Computed values

* NiWO4 (P2/c), +1.5% uniaxial strain along [001], other dimensions held: DFT-PBEsol total magnetic moment per atom 0.33 μ_B/atom
* CrBr2 (P42/mnm), at 3 GPa: DFT-PBE total magnetic moment per atom 1.33 μ_B/atom
* Cd5HgS3Te3 (P3m1), +2% biaxial strain in the (11-20) plane: DFT-PBE mean atomic volume 31.8 Å³/atom
* lanthanum tantalate (P-4m2, No. 115): rSCAN calculated minimum direct band gap 3.035 eV
* Nb2Si2CGe3 (Cmm2): DFT (LDA) mean atomic volume 16.1 Å³/atom
* Ni<sub>4</sub>SiGe<sub>3</sub> (Pmn2<sub>1</sub>, No. 31), +2% uniaxial strain parallel to [001]: PET-OMat-S (machine-learned potential) mean atomic volume 13.3 Å³/atom
* fluorite-type magnesium fluoride: DFT (LDA) mean atomic volume 9.5 Å³/atom [experimental value: MgF2 (P42/mnm): volume 10.87 Å³/atom (diffraction)]
* Co<sub>2</sub>InCrO<sub>5</sub> (P6<sub>3</sub>/mmc, No. 194): PBE+U total magnetic moment per atom 0.00 μ_B/atom
* BST50 (P4/mmm, No. 123), -1.5% (110) biaxial strain, out-of-plane dimension fixed: DFT-PBEsol average electron effective mass 0.54 m0
* L12 TiPt<sub>3</sub>, under biaxial strain of -0.5% in the (110) plane: WC mean Fermi speed 2.788 10⁵ m/s
* cubic barium stannate, fixed PbSnO<sub>3</sub> cell: PBE0@PBE calculated minimum direct band gap 3.679 eV [experimental value: unstrained BaSnO3 (cubic perovskite, Pm-3m): smallest direct gap 3.57 eV (single crystal, 300 K, STEM-EELS)]
* trivanadium tetrasulfide (C2/m, No. 12), ferromagnetic (010) planes stacked antiferromagnetically: DFT-PBE mean atomic volume 15.6 Å³/atom [experimental value: V3S4 (C2/m): volume 15.62 Å³/atom (diffraction)]
* RbNaO (P4/nmm, No. 129), under 3 GPa: DFT-PBEsol lattice parameter a 4.320 angstrom, lattice constant c 6.309 angstrom, theoretical density 3.511 g/cm3, average nearest-neighbor distance 2.305 angstrom, min. Na–1NN distance 2.118 angstrom, maximum first-shell bond length around sodium 2.118 angstrom
* rock-salt SnS (Fm-3m): CHGNet 0.3.0 (machine-learned potential) K<sub>0</sub> 40 GPa [experimental value: SnS (Pnma): bulk modulus 36.6 GPa (synchrotron powder XRD under pressure)]
* Li<sub>2</sub>CoSe<sub>2</sub> (P-4m2, No. 115): DFT (LDA) (remark: not the ground state) density of states within about 0.2 eV of the Fermi energy 0.766 states/eV per atom, electron spin polarization in an energy window around E<sub>F</sub> -35.10 %, maximum site-projected spin moment 1.765 μ_B
* MnFe<sub>2</sub>Pd<sub>3</sub>Ni<sub>6</sub> (Pmm2, No. 25), under biaxial strain of +0.8% in the (001) plane: PET-OMat-S (machine-learned potential) strain-induced change in total energy 1.050 meV/atom, mean in-plane stress σ<sub>∥</sub> (positive = tensile) 1.667 GPa
* elpasolite Rb<sub>2</sub>NaInF<sub>6</sub>: DFT-PBEsol average electron effective mass 0.55 m0
* In<sub>3</sub>AlN<sub>4</sub> (Pm, No. 6), -1% uniaxial strain parallel to [100]: DFT-r2SCAN calculated minimum direct band gap 0.794 eV
* Tl<sub>2</sub>Te<sub>5</sub> (I4/m, No. 87): DFT-PBE elastic stiffness c33 34.87 GPa, elastic stiffness c44 3.19 GPa, Poisson's ratio (Hill) 0.235, longitudinal sound velocity v<sub>l</sub> (polycrystalline) 1.732 km s⁻¹, isotropic aggregate V<sub>S</sub> 1.019 km s⁻¹, Debye characteristic temperature from elastic data 100.5 K
* Mg<sub>2</sub>ReB<sub>6</sub> (P6/mmm, No. 191): DFT-PBEsol (remark: doubtful) density of states within about 0.2 eV of the Fermi energy 0.314 states/eV per atom
* ZrMoN<sub>2</sub> (P-3m1, No. 164): SevenNet-l3i5 (machine-learned potential) heat of formation -0.81 eV/atom
* Sc<sub>3</sub>InGa<sub>2</sub>N<sub>6</sub> (P3m1, No. 156), under biaxial strain of -3.6% in the (0001) plane: r2SCAN+rVV10+SOC strain-induced change in total energy 48.73 meV/atom, mean in-plane stress σ<sub>∥</sub> (positive = tensile) -21.23 GPa
* MnCoAs (P4/nmm), +2% biaxial strain in the (001) plane: MACE-MPA-0 (machine-learned potential) strain-induced change in total energy 5.649 meV/atom, mean in-plane stress σ<sub>∥</sub> (positive = tensile) 3.183 GPa
* MgGeO2 (C2/m): RPBE (remark: doubtful: it includes the strain energy of another functional's geometry) heat of formation -1.52 eV/atom
* SnSi<sub>3</sub>C<sub>2</sub>Ge<sub>2</sub> (Cmm2, No. 35): AM05 (remark: doubtful: it includes the strain energy of another functional's geometry) heat of formation 0.38 eV/atom
* InAg<sub>7</sub>O<sub>4</sub> (R-3m, No. 166): mBJ calculated minimum direct band gap 1.054 eV
* gamma′-TaCo<sub>3</sub>: DFT-r2SCAN density of states within about 0.2 eV of the Fermi energy 0.713 states/eV per atom, mean Fermi speed 2.954 10⁵ m/s
* HfSeS (P-3m1, No. 164), under biaxial strain of +3% in the (0001) plane: DFT (LDA) m<sub>h</sub>* (harmonic average over directions) 0.252 m0, strain-induced change in total energy 16.47 meV/atom, mean in-plane stress σ<sub>∥</sub> (positive = tensile) 4.110 GPa
* AlBCTe (P3m1, No. 156): r2SCAN+rVV10 density of states within about 0.2 eV of the Fermi energy 0.253 states/eV per atom, mean Fermi speed 10.11 10⁵ m/s
* V2Mo4Co7 (R-3m): DFT-PBE lattice parameter a 4.726 angstrom, lattice constant c 25.08 angstrom
* rock-salt magnesium sulfide: PBEsol+SOC average electron effective mass 0.34 m0
* manganese chromite (I4<sub>1</sub>md, No. 109): DFT-PBE calculated minimum direct band gap 1.268 eV [experimental value: MnCr2O4 (Fd-3m): band gap 2.5 eV (single crystal, 10 K, optical conductivity onset from reflectivity)]